crystal  symmetry  case  experimental value  theory  remark  result
molybdenum niobium sulfide MoNbS4  P-6m2, #187  under -1.2% of biaxial strain in the (0001) plane  -  r²SCAN+D3(BJ)  -  average DOS within approximately ±0.4 eV of the Fermi level 0.348 states/eV per atom
TiBrCl  P4/nmm  (100) surface, 11.0 Å film  -  DFT (LDA)  doubtful: the gap is so narrow that the bands may be crossed or inverted  calculated E_gap 0.14 eV
Ga2Al2SiO8  C2/m, #12  -  -  MACE-MPA-0+D3(BJ) (machine-learned potential)  -  formation enthalpy -2.71 eV atom⁻¹
Ga4AlSb5  Imm2  (100) surface, 4.3 Å film  -  PBEsol+D3  -  IP 4.94 eV
GeSiCSn  P63mc, #186  aluminum dopant on a germanium site (Al_{Ge}), 1 in 8  -  MACE-MPA-0 (machine-learned potential)  -  energy of substitution 0.67 eV
Ga2TeSe  P-3m1, #164  two-dimensional structure, 1 layer  -  PBEsol+D3  -  cleavage energy 0.33 J/m²
rhombohedral BN  -  two-dimensional structure, 2 layers  BN (R3m): optical gap 6.15 eV (film, 1 layer, 4 K, deep-UV reflectance contrast)  PBE0@PBE  -  calculated E_gap 6.41 eV
TiAu2 intermetallic  I4/mmm, #139  (001)-oriented surface, 16.9 Å film  -  WC  -  magnetic moment 0.15 μ_B/atom
barium cadmium arsenide Ba2CdAs2  Cmc21, #36  (100)-oriented surface, 9.1 Å film  -  HSE06@PBE  -  IP 3.77 eV
Cd2Hg2SeTe3 (11-20)  R3m, #160  4.6 Å film  -  PBE+D3(BJ)  -  electron affinity 3.49 eV
MoSSe  P-6m2, #187  neutral selenium on the molybdenum site (Se_{Mo}) (next to 6 S), 24-atom cell, from the pure elements  -  DFT-PBE  doubtful: it includes the strain energy of another functional's geometry  energy of formation 6.04 eV
TeSe  P4/mmm, #123  -  -  DFT-PBEsol  -  mean atomic volume 26.8 Å3/atom
LuZrSb  I4/mmm  (100) surface, 4.3 Å film  -  PET-OMat-S (machine-learned potential)  -  surface formation energy 1.22 J/m²
Zn3SSe2  P3m1  (11-20) surface, 8.0 Å film  -  PET-MAD-S 1.6+D3(BJ) (machine-learned potential)  -  surface formation energy 0.60 J/m²
Ti2AlC MAX phase  -  neutral aluminum on the titanium site (Al_{Ti}), 32-atom cell  -  DFT-PBE  -  mean outward displacement of first-shell atoms from the defect site 0.026 Å; largest displacement magnitude among host-lattice atoms 0.026 Å
molybdenum oxide MoO2  -  slab model of the (100) surface, about 9 Å thick, with S for the outermost O  -  DFT (LDA)  -  magnetic moment 0.20 μ_B/atom
α-SnO  P4/nmm, #129  neutral tin self-interstitial (Sn_{i}), 32-atom cell, O-rich  -  r²SCAN+rVV10  -  energy of formation 7.44 eV
α-quartz SiO2  P3221  (0001) surface, 7.3 Å film  SiO2 (quartz, P3121): mean surface energy 0.78 J/m² (powder)  DFT-PBEsol  -  surface formation energy 2.37 J/m²
barium calcium rhenium hydride BaCaRe2H18  P-3m1, #164  -  -  DFT-PBE  -  mean atomic volume 9.4 Å3/atom
CoCu intermetallic  P-6m2, #187  -  -  DFT-PBEsol  -  magnetic moment 0.78 μ_B/atom
barium hydride BaH2  Fm-3m, #225  strontium dopant on a barium site (Sr_{Ba}), 1 in 16  -  SevenNet-l3i5 (machine-learned potential)  -  energy of substitution 0.06 eV
cadmium tin oxide CdSnO3  C2/m, #12  -  -  DFT-PBE  -  electron band mass 0.20 m0
rutile-type VF2  -  -  -  DFT-HSE06  -  largest single-site spin moment (m_max) 2.726 Bohr magnetons
aluminum scandium nitride Al3Sc4N7  C2/m, #12  -  -  revPBE  -  calculated E_gap 0.70 eV